DFT results

| Crystal | Symmetry | Case | Functional | Remark | Result | experiment |
|---|---|---|---|---|---|---|
| ordered Mo₀.₂₅W₀.₇₅S₂ | Imm2 | under uniaxial strain of -1.5% in the [100] direction | rev-vdW-DF2 | - | calculated bandgap energy 0.94 eV | Mo0.25W0.75S2 (alloy, P63/mmc): band gap = 2.27 eV (1 layer, 300 K, scanning tunnelling spectroscopy) |
| Li2MoTe4 | I-42m | - | rev-vdW-DF2 | - | crystallographic density Dx 4.590 g/cm3; nearest-neighbor distance averaged over all atoms 2.617 Å; unit-cell parameter a 6.424 Å; lattice parameter c 10.88 Å; average Li-site bond length (6 nearest neighbors) 2.910 Å | - |
| ordered Cs₀.₅Rb₁.₅PBr₅ | Pmm2 | - | r2SCAN+D4 | - | formation energy from the elements -1.35 eV/atom | - |
| CrCuPd₆ | P4/mmm | - | PBEsol+DMFT | not the ground state | max. long-lived d moment (PM state) 4.176 μ_B; max. instantaneous d moment 4.287 μ_B | - |